Na4Br2IClF4 (#38) was studied in DFT (LDA), where its volume per atom equals 18.7 Å³/atom. Within DFT-HSE06, chalcopyrite TlAgSe2 is found to have a volume per atom of 29.3 Å³/atom. Experiment gives TlAgSe2 (P-31m) a volume of 28.01 Å³/atom (diffraction). PtLi2H6 (#225) (+1.2% equibiaxial strain in (001)) was studied in DFT-PBEsol, where its volume per atom equals 8.1 Å³/atom. Within SevenNet-l3i5 (machine-learned potential), NbKO3 (#99) is found to have a volume per atom of 13.7 Å³/atom. Measurements on it find a volume of 12.98 Å³/atom (diffraction).